MgCdHg2Te4 [R3m], (11-20) surface, 6.9 Å film | WC | ionization energy: 5.09 eV
CBiO₃ [R3̄m], two-dimensional (2D) nanosheet, 1 monolayer | rev-vdW-DF2 | ionization energy: 5.59 eV
Ga2TeSe [P3m1], sheet, 3 layers | PBEsol+D3(BJ) (remark: doubtful) | ionization energy: 4.48 eV
AuSnSbTe₃ [P2₁/m], (010) slab, film thickness 8.6 Å | WC | ionization energy: 4.69 eV
Li₂HfBr₆ [P3̄1m], two-dimensional (2D) nanosheet, 1 monolayer | r2SCAN+rVV10 | ionization energy: 7.64 eV
ordered InP₀.₂As₀.₈ [Imm2], (100) slab, film thickness 8.5 Å | r2SCAN | ionization energy: 5.20 eV
K₂SCl₆ [C2/m], (001) slab, film thickness 11.1 Å | PBEsol | ionization energy: 6.35 eV
Rb₂CdZn₂S₄ [C2/m], (010) slab, film thickness 3.9 Å | r2SCAN | ionization energy: 4.62 eV
calcium fluoride [Fm3̄m], (311) slab, film thickness 11.4 Å | r2SCAN+D4 | ionization energy: 7.61 eV [lab value: CaF2 (Fm-3m): ionisation energy = 11.96 eV (printed as work function, Fermi energy plus half the gap)]
HgAlSCl [P3m1], (112̄0) slab, film thickness 9.1 Å | HSE06 | ionization energy: 5.70 eV
AgCd₂AlS₄ [I4̄2m], (100) slab, film thickness 14.3 Å | HSE06 | ionization energy: 6.98 eV
cadmium selenide [Pmmn], (100) slab, film thickness 6.5 Å | HSE06 | ionization energy: 6.29 eV [lab value: CdSe (P63mc): ionisation energy = 6.62 eV (photoemission)]
yttrium indium oxide [Pnma], (100) slab, film thickness 8.7 Å | r2SCAN | ionization energy: 5.99 eV
Ga₂Al₂BAs₅ [R3m], (112̄0) slab, film thickness 5.8 Å | HISS | ionization energy: 5.28 eV
MgCd₂STe₂ [P3m1], (112̄0) slab, film thickness 11.0 Å | SG4 | ionization energy: 5.41 eV
marrite (AgPbAsS₃), (001) slab, film thickness 10.9 Å | r2SCAN | ionization energy: 5.62 eV
AcFBrI, neutral I-on-Br antisite in a sheet, 36-atom cell | vdW-DF2 (remark: doubtful) | ionization energy: 6.94 eV
KRhF₆ [R3̄m], (112̄0) slab, film thickness 11.3 Å | r2SCAN (remark: doubtful: the smearing may have much effect on the result) | ionization energy: 8.23 eV
Hf3Zr2S2Se8 [Cm], sheet, 1 layer | r2SCAN+rVV10 | ionization energy: 6.03 eV
double perovskite Sr₂CuOsO₆, (100) slab, film thickness 5.3 Å | PBEsol | ionization energy: 4.31 eV
SrIn₂I₄ [C2/m], (100) slab, film thickness 12.2 Å | PBEsol+D3(BJ) | ionization energy: 5.74 eV
MgHfN2 [R-3m], (10-10) surface, 3.7 Å film | r2SCAN | ionization energy: 3.86 eV
η-uranium(VI) oxide, (100) slab, film thickness 7.8 Å | HISS | ionization energy: 8.73 eV
inverse trirutile WV₂O₆, (001) slab, film thickness 4.3 Å | HSE06 | ionization energy: 4.26 eV
Pb₄SnSe₂Te₃ [Imm2], (010) slab, film thickness 9.5 Å | HISS | ionization energy: 4.81 eV
Al2BP2As [I-4m2], (100) surface, 9.1 Å film | rSCAN | ionization energy: 5.19 eV
KLiZnTe₂ [C2/m], (100) slab, film thickness 6.0 Å | PBEsol | ionization energy: 3.80 eV
YHBrI [P6₃mc], two-dimensional (2D) nanosheet, 3 ML | optB88-vdW (remark: doubtful) | ionization energy: 5.79 eV
ScInSe₂ [R3̄m], (112̄0) slab, film thickness 3.9 Å | LDA | ionization energy: 5.62 eV
KHgSe [C2/m], (001) slab, film thickness 7.2 Å | WC | ionization energy: 3.37 eV
AgGaP₂S₆ [C2], two-dimensional (2D) nanosheet, 2 ML | PBEsol+D3(BJ) | ionization energy: 5.78 eV
PbF₃ [Fm3̄m], (001) slab, film thickness 9.0 Å | PBEsol | ionization energy: 8.31 eV